Mg3Zn2O5 (space group I4/mmm) (at 20 GPa) was studied in r2SCAN+rVV10, where its hole mass (harmonic mean over directions) equals 0.825 m_e. Mo2S3Se (space group Pmm2, no. 25) (+2.4% biaxial strain in the (010) plane) was studied in HSE06@PBE, where its calculated smallest direct gap equals 1.509 eV. Within rev-vdW-DF2, Ta2VN3 (space group R32, no. 155) (remark: doubtful) is found to have a density of states within about 0.2 eV of the Fermi level of 0.056 states/eV per atom. Within AM05, Nb2AsP (space group Imm2, no. 44) (+1% biaxial strain in the (001) plane) is found to have a volume of 17 Å³ per atom. Ca6SnSiN2 (space group Fm-3m) was studied in PBEsol, where its Poisson's ratio (Hill average) equals 0.229, its longitudinal speed of sound in a polycrystal equals 6.002 km/s, its transverse speed of sound in a polycrystal equals 3.557 km/s and its elastic Debye temperature equals 418.4 K. NaMgAs (space group P4/nmm, no. 129) (-1.5% uniaxial strain along [100]) was studied in HSE06, where its calculated smallest direct gap equals 1.763 eV. Pb4SnSe5 (space group I4/mmm, no. 139) was studied in PBEsol, where its formation energy equals -0.5 eV per atom. AgGaSSe (space group C2, no. 5) (I212121 order) was studied in HSE06, where its calculated band gap equals 1.6 eV. In the lab, AgGaSSe (alloy, I-42d) shows a band gap of 2.33 eV (nanostructure, UV-vis absorption edge extrapolation). Within PBE, LiCuAg6O4 (space group C2, no. 5) (-2% biaxial strain in the (010) plane) (remark: doubtful: the cells may differ in a second way, such as a distortion that only some of them made, so their differences needn't come from the stated change) is found to have a lattice constant b of 10.12 Å, a density of 7.329 g/cm³, a mean distance to the nearest neighbour of 2.079 Å, a shortest distance from O to its first shell of neighbours of 1.985 Å, a longest distance from O to its first shell of neighbours of 2.240 Å and a strain normal to the (010) plane of 3.725 %. BaSrIn2O5 (space group Cc, no. 9) (+1% uniaxial strain along [100]) was studied in PBEsol+D3 (remark: doubtful), where its hole mass (harmonic mean over directions) equals 0.778 m_e. Within PBEsol, GaAl3P2As2 (space group P3m1, no. 156) is found to have a lattice constant a of 3.929 Å, a lattice constant c of 12.92 Å, a density of 3.484 g/cm³ and a mean distance to the nearest neighbour of 2.397 Å. Within PBE, an ultrathin sheet of HfZrS4 (+1.2% uniaxial strain along a shortest lattice vector) is found to have a calculated band gap of 1.3 eV. GaBN2 (space group R3m, no. 160) was studied in PET-OMAD-S (machine-learned potential), where its volume equals 9 Å³ per atom. Within HSE06, TiSiC2 (space group P63mc) (-1% biaxial strain in the (0001) plane) is found to have a calculated smallest direct gap of 1.726 eV. Within PBEsol, Mg2Zn3O5 (space group Imm2, no. 44) (-2% uniaxial strain along [100]) is found to have a hole mass (harmonic mean over directions) of 1.134 m_e, an energy relative to the unstrained cell of 1.882 meV/atom and a uniaxial stress, positive in tension of -2.458 GPa. Within PBE, MgCdZnO3 (space group P3m1, no. 156) (+3% uniaxial strain along [0001]) is found to have a volume of 14 Å³ per atom.